DFT results

## ordered W$_{0.5}$Mo$_{0.5}$C (space group P6$_3$/mmc, hexagonal), -0.75% biaxial strain parallel to (0001)
PBEsol results
density of states within about 0.2 eV of the Fermi energy: 0.272 states/eV per atom
energy relative to the unstrained structure: 3.002 meV/atom
average in-plane stress (tensile positive): -6.244 GPa

## I1 La1 S4 Ti2 (space group P4/mmm, tetragonal)
SevenNet-l3i5 (machine-learned potential) results
softest optical mode frequency at q = 0 (negative if unstable): 21.41 cm⁻¹

## Ge1 Si7 V1 W3 (space group Cm, monoclinic)
LAK results
density of states within about 0.4 eV of the Fermi energy: 0.232 states/eV per atom

## Dy1 Th1 (space group Pm$\bar{3}$m, cubic)
PBEsol results
remark: not the ground state; without LO-TO splitting
ω$_{max}$(Γ): 103 cm⁻¹

## Ni3Sn4 (space group C2/m), +0.5% biaxial strain in the (001) plane
PBEsol results
unit cell dimension a: 12.18 Å
b-axis length: 4.054 Å
unit-cell parameter c: 5.167 Å
ρ$_{calc}$: 8.789 g/cm³
⟨d$_{NN}$⟩: 2.573 Å
shortest Ni–neighbor distance in the first coordination shell: 2.525 Å
lab value: Ni3Sn4 (C2/m): a = 12.214, b = 4.06, c = 5.219 Å (diffraction, on the paper's own axes); unstrained Ni3Sn4 (C2/m): density = 8.65 g/cm³ (298 K)

## ordered In$_{0.75}$Ga$_{0.25}$Se$_{0.5}$S$_{0.5}$ (space group P3m1, trigonal), P = 6 GPa
GW (G0W0 from PBE) results
calculated E$_{gap}$: 1.48 eV

## Na2CO3 (space group P63/mmc), +3% biaxial strain in the (0001) plane
PBE results
V/N: 13.1 A^3/atom
lab value: unstrained Na2CO3 (C2/m): volume = 11.39 Å³/atom (110 K, diffraction)

## N2 Nb1 Zr1 (space group P4/mmm, tetragonal), +3.6% biaxial strain parallel to (001)
PBE results
remark: without LO-TO splitting
ω$_{max}$(Γ): 509 cm⁻¹

## K1 La1 S4 Si1 (space group P2$_1$/m, monoclinic), +2.4% biaxial (001) strain at constant perpendicular cell length
vdW-DF-C09 results
remark: doubtful
hole conductivity effective mass (directional harmonic mean): 0.677 m₀

## MnBi2Te4, sheet
PBEsol results
valence band maximum below the vacuum level: 4.83 eV

## Ag1 Sb3 Sn1 (space group Cm, monoclinic)
SCAN results
density of states within about 0.2 eV of the Fermi energy: 0.463 states/eV per atom

## GaAl2As3 (space group Imm2), at 3 GPa
GLLB-SC results
remark: doubtful
effective mass of electrons: 0.33 m₀

## ordered CdSe$_{0.2}$Te$_{0.8}$ (space group C2/m, monoclinic)
PET-OMat-S (machine-learned potential) results
V/N: 28.0 A^3/atom

## MgF2 (space group Imma), started as C2/m
PBE0 results
calculated minimum direct energy gap: 9.336 eV
lab value: MgF2 (P42/mnm): band gap = 12.2 eV

## hafnium nitride chloride (space group R$\bar{3}$m, rhombohedral), +1.6% biaxial strain parallel to (0001)
PET-OMAD-S+D3(BJ) (machine-learned potential) results
V/N: 16.4 A^3/atom

## CoNiSi4 (space group P4/mmm), -0.75% uniaxial strain along [100]
PBE results
unit-cell parameter c: 5.392 Å
ρ$_{calc}$: 4.913 g/cm³
⟨d$_{NN}$⟩: 2.319 Å
shortest Si–neighbor distance in the first coordination shell: 2.312 Å
maximum distance from Si to its first-shell neighbors: 2.752 Å
avg. transverse strain ε$_T$: 0.222 %

## BaPbTi2O6 (space group P4/mmm)
TASK results
calculated E$_{gap}$: 2.64 eV

## Ge1 Si13 (space group Cm, monoclinic)
WC results
remark: doubtful: it includes the strain energy of another functional's geometry
enthalpy of formation: 0.00 eV/atom

## HgPbSTe (space group R3m)
PBEsol results
V/N: 31.1 A^3/atom

## trigonal antimony triiodide, +1% biaxial strain parallel to (0001)
HSE06@PBE results
calculated minimum direct energy gap: 2.556 eV
lab value: unstrained SbI3 (R-3): band gap = 2.2 eV

## ordered VS$_{1.5}$Se$_{0.5}$, ultrathin sheet, both in-plane lattice constants changed by +4%
r2SCAN results
⟨d$_{NN}$⟩: 2.420 Å
thickness between the outermost atoms: 3.066 Å
shortest V–neighbor distance in the first coordination shell: 2.393 Å
maximum distance from V to its first-shell neighbors: 2.541 Å

## gallium(III) nitride (space group P$\bar{6}$m2, hexagonal)
LDA results
remark: doubtful: it relaxed to a cell whose proportions differ from the given one's by over 8%
V/N: 12.6 A^3/atom
lab value: GaN (P63mc): volume = 11.52 Å³/atom (diffraction)

## Cd6 S3 Se2 Te1 (space group Cm, monoclinic), uniaxial [100] strain of +1%
PET-OMat-S (machine-learned potential) results
V/N: 29.1 A^3/atom

## SiGeC2 (space group P-6m2), -2.25% biaxial strain in the (10-10) plane
HSE06 results
calculated minimum direct energy gap: 2.168 eV

## 3R-molybdenum ditelluride, P = 1 GPa
LDA results
remark: doubtful: it includes the strain energy of another functional's geometry
enthalpy relative to the trigonal prismatic 2H phase: 5.93 meV/atom

## Mn3S4 (space group Fd-3m), +1.2% biaxial strain in the (111) plane
MACE-MPA-0 (machine-learned potential) results
energy relative to the unstrained structure: 1.185 meV/atom
average in-plane stress (tensile positive): 0.878 GPa

## ordered Hg$_{0.25}$Zn$_{0.75}$Te (space group Amm2, orthorhombic), uniaxial [010] strain of -2%
mBJ results
calculated minimum direct energy gap: 1.467 eV

## As2 Sc3 W3 (space group Amm2, orthorhombic), P = 2 GPa
PBE results
unit cell dimension a: 4.747 Å
b-axis length: 6.073 Å
unit-cell parameter c: 9.511 Å
ρ$_{calc}$: 10.13 g/cm³
⟨d$_{NN}$⟩: 2.770 Å
average first-shell bond length around the As site: 2.979 Å

## Ca1 In1 N2 Tl1 (space group Cm, monoclinic)
PBE results
remark: doubtful: it includes the strain energy of another functional's geometry
enthalpy of formation: -0.10 eV/atom

## WMo2 (space group P-3m1), -1.2% uniaxial strain along [0001]
PBEsol results
remark: without LO-TO splitting
ω$_{max}$(Γ): 240 cm⁻¹

## Hf1 N2 Ta1 (space group P$\bar{6}$m2, hexagonal)
MS2 results
remark: doubtful
average v$_F$: 4.917 10⁵ m/s

## ordered PtSi$_{0.25}$Ge$_{0.75}$ (space group Pm, monoclinic), -3.6% biaxial (001) strain at constant perpendicular cell length
PBE results
density of states within about 0.2 eV of the Fermi energy: 0.445 states/eV per atom
energy relative to the unstrained structure: 49.12 meV/atom
average in-plane stress (tensile positive): -12.83 GPa